Computed values

Crystal  Space group  System  Method  Volume [Å³/atom]  measured
orthorhombic FePtPd  Imm2  -  EAM (force field)  13  -
hexagonal zinc tin nitride  P-6m2  [1-100] axis strained uniaxially by +2%  PET-MAD-S 1.6 (machine-learned potential)  13  -
orthorhombic AlB3N3As  Pmm2  -  revPBE+D3(BJ)  17  -
ZnTe  F-43m  -  PBE  30  volume = 28.22 Å³/atom (diffraction)
rhombohedral ScB2N3  R32  -  r2SCAN+rVV10  11  -
trigonal ordered In0.5Ga0.25Al0.25N  P3m1  external pressure of 12 GPa  SevenNet-0+D3(BJ) (machine-learned potential)  12  -
orthorhombic KLaTi2O6  Amm2  biaxially strained by -1% in the (001) plane  vdW-DF-C09  12  -
PbSiCl6  C2  -  PBE+D3(BJ)  28  -
rhombohedral vanadium monoxide  R-3m  [0001] axis strained uniaxially by +1%  PBE  10  unstrained VO (Fm-3m): volume = 8.57 Å³/atom (diffraction)
LiCaGaAs2  P3m1  -2.4% biaxial strain in the (0001) plane  PBE  21  -
Ti2TaVSi4  Pmm2  -  PET-OMat-S (machine-learned potential)  15  -
rock-salt lead telluride  Fm-3m  -  r²SCAN  35  volume = 29.18 Å³/atom (diffraction)
stannite Cu2CoSiS4  -  external pressure of 5 GPa  MACE-MPA-0 (machine-learned potential)  17  Cu2CoSiS4 (I-42m) at ambient pressure: volume = 17.87 Å³/atom (diffraction)
rhombohedral KTaS3  R3m  external pressure of 8 GPa  PBEsol  21  -
tetragonal KMgSb  P4/nmm  -  PBEsol  31  volume = 31.65 Å³/atom (diffraction)
cubic NiCu3  Pm-3m  -  LDA  11  -
θ-CuGa2  -  -  PET-OMat-S (machine-learned potential)  16  volume = 15.59 Å³/atom (diffraction)
monoclinic SiGe2N4  P2_1/m  -  PBEsol  12  -
orthorhombic Ti2Pd3  Cmcm  -  EAM (force field)  16  volume = 15.33 Å³/atom (diffraction)
LaSc2BiO6  R3  -  r2SCAN+D3(BJ)-ATM  13  -
monoclinic ordered PdGe0.5Si0.5  P2_1/m  biaxially strained by +1.2% in the (001) plane  PET-OMat-S (machine-learned potential)  16  -
cubic perovskite AgMgF3  -  -  MACE-MPA-0 (machine-learned potential)  13  -
rhombohedral GaAlSe3  R3c  -  MACE-MPA-0 (machine-learned potential)  22  -
Al3V3N8  R-3m  -1.5% biaxial strain in the (0001) plane  PET-MAD-S 1.6+D3(BJ) (machine-learned potential)  9  -